Simulation summary

monoclinic scandium dioxide (ScO<sub>2</sub>) (#12) (+1.2% biaxial strain parallel to (001)) was studied in r2SCAN+D3(BJ), where its atomic volume equals 10.6 Å³ per atom.
Within HSE06+D3, Xe (Im-3m) (at 2 GPa) is found to have an atomic volume of 49.6 Å³ per atom.
Within HSE12s, AuCu3-type ScPd<sub>3</sub> is found to have an atomic volume of 15.7 Å³ per atom. Measurements on it find a volume of 15.63 Å³/atom (diffraction).
Within OFR2, L10 PtMn (remark: doubtful: the run may have ended in a false, metastable or unconverged electronic or spin state) is found to have an atomic volume of 14.2 Å³ per atom. Measurements on PtMn (P4/mmm) find a volume of 14.66 Å³/atom (diffraction).
TiNbC2 (P4/mmm) was studied in r2SCAN+rVV10, where its atomic volume equals 10.7 Å³ per atom.
Within vdW-DF-C09, tetragonal Rb<sub>3</sub>NbO<sub>4</sub> (#121) is found to have an atomic volume of 23.8 Å³ per atom.
Within DFT (r2SCAN), tetragonal InPtAu<sub>6</sub> (#139) is found to have an atomic volume of 17.6 Å³ per atom.
cubic barium silicide (BaSi<sub>2</sub>) (#212) (under 3 GPa) was studied in vdW-DF3-opt2, where its atomic volume equals 24.1 Å³ per atom. Measurements on BaSi2 (P-3m1) at ambient pressure find a volume of 25.20 Å³/atom (diffraction).
Within DFT (r2SCAN), orthorhombic Nb<sub>4</sub>Al (#69) (under uniaxial strain of +0.75% in the [001] direction) is found to have an atomic volume of 17.6 Å³ per atom.
Within MACE-MPA-0 (machine-learned potential), rhombohedral ordered In<sub>0.4</sub>Al<sub>0.6</sub>As<sub>0.2</sub>P<sub>0.8</sub> (#160) (-0.8% biaxial strain parallel to (0001)) is found to have an atomic volume of 23.1 Å³ per atom.
monoclinic Rb<sub>2</sub>Al<sub>2</sub>BiAsH<sub>2</sub> (#6) (under uniaxial strain of -0.8% in the [010] direction) was studied in PET-MAD-S 1.6+D3(BJ) (machine-learned potential), where its atomic volume equals 25.3 Å³ per atom.
Within DFT (r2SCAN), tetragonal Co<sub>2</sub>Ag (#139) (remark: doubtful: it relaxed to a cell whose proportions differ from the given one's by over 8%) is found to have an atomic volume of 13.2 Å³ per atom.
CdZnTe2 (Aem2) was studied in DFT (r2SCAN), where its atomic volume equals 31.7 Å³ per atom.
triclinic AuScBrI<sub>3</sub> (#1) was studied in vdW-DF2, where its atomic volume equals 44.1 Å³ per atom.
Cu2ZnSnS3Se (Cc) was studied in MACE-MPA-0 (machine-learned potential), where its atomic volume equals 21.2 Å³ per atom.
MgHg2Hf3Ti3Ag3 (Cmm2) (-0.5% uniaxial strain along [010]) was studied in DFT (r2SCAN), where its atomic volume equals 19.1 Å³ per atom.
Within BEEF-vdW, monoclinic sodium hydroselenide (NaHSe) (#11) is found to have an atomic volume of 20.2 Å³ per atom.
Within MACE-MPA-0 (machine-learned potential), hexagonal Ag<sub>2</sub>B (#194) is found to have an atomic volume of 14.9 Å³ per atom.
CrB-type molybdenum monoboride (under uniaxial strain of +0.8% in the [010] direction) was studied in DFT-PBEsol, where its atomic volume equals 10.2 Å³ per atom. Measurements on unstrained MoB (I41/amd) find a volume of 10.23 Å³/atom (diffraction).
trigonal Mg<sub>6</sub>MnAs<sub>2</sub> (#143) was studied in DFT (r2SCAN) (remark: doubtful), where its atomic volume equals 20.6 Å³ per atom.
trigonal Hf<sub>3</sub>MnCo<sub>2</sub> (#164) was studied in PET-OMat-S (machine-learned potential), where its atomic volume equals 15.6 Å³ per atom.
Within PET-OMAD-S (machine-learned potential), trigonal SnHg<sub>4</sub>S<sub>5</sub> (#156) is found to have an atomic volume of 26.6 Å³ per atom.
rhombohedral CoNiGe<sub>2</sub>Si<sub>2</sub> (#160) (+3% biaxial strain parallel to (0001)) was studied in PET-OMat-S (machine-learned potential), where its atomic volume equals 14.5 Å³ per atom.
Within DFT (r2SCAN), orthorhombic IrRu<sub>5</sub> (#65) (under 3 GPa) is found to have an atomic volume of 13.6 Å³ per atom.
Within SevenNet-l3i5+D3(BJ) (machine-learned potential), Pb2ScBiO6 (R-3) (-0.75% uniaxial strain along [0001]) is found to have an atomic volume of 14.2 Å³ per atom.
Within MACE-MPA-0 (machine-learned potential), orthorhombic BaPrAlO<sub>4</sub> (#42) (remark: doubtful: it relaxed to a cell whose proportions differ from the given one's by over 8%) is found to have an atomic volume of 14.1 Å³ per atom.
Within DFT (r2SCAN), monoclinic ordered ZnSi<sub>0.25</sub>Ge<sub>0.75</sub>O<sub>3</sub> (#8) (+2% biaxial strain parallel to (010)) is found to have an atomic volume of 13.5 Å³ per atom.
Within PET-OMAD-S (machine-learned potential), orthorhombic ordered BeGe<sub>0.5</sub>Si<sub>0.5</sub>As<sub>2</sub> (#40) is found to have an atomic volume of 19.2 Å³ per atom.
orthorhombic CsMg<sub>2</sub>Cu<sub>2</sub>As<sub>3</sub> (#47) (under 1 GPa) was studied in MACE-MPA-0 (machine-learned potential), where its atomic volume equals 23.8 Å³ per atom.
triclinic C<sub>4</sub>H<sub>6</sub>Cl<sub>10</sub>Ge<sub>4</sub> (#2) was studied in DFT (LDA), where its atomic volume equals 17.4 Å³ per atom.
tetragonal Ca<sub>2</sub>Au<sub>5</sub>Al<sub>2</sub> (#123) was studied in DFT-PBEsol, where its atomic volume equals 19.8 Å³ per atom.
Within PET-MAD-S 1.6 (machine-learned potential), orthorhombic TiRh<sub>6</sub>Au<sub>2</sub> (#71) is found to have an atomic volume of 14.7 Å³ per atom.